| Compound | Symmetry | Theory | Formation energy [eV per atom] | experiment |
|---|---|---|---|---|
| barium nickel tungstate (Ba₂NiWO₆) | Fm-3m, cubic | PBE0 | -2.53 | - |
| orthorhombic sodium tetrafluoroborate | - | RPBE | -2.88 | formation enthalpy -1845 kJ/mol (298 K, Kubaschewski's thermochemical tables) |
| pyrite-type rhodium diselenide | - | vdW-DF-cx | -0.43 | - |
| tetragonal sodium thioantimonate | - | LAK | -0.96 | - |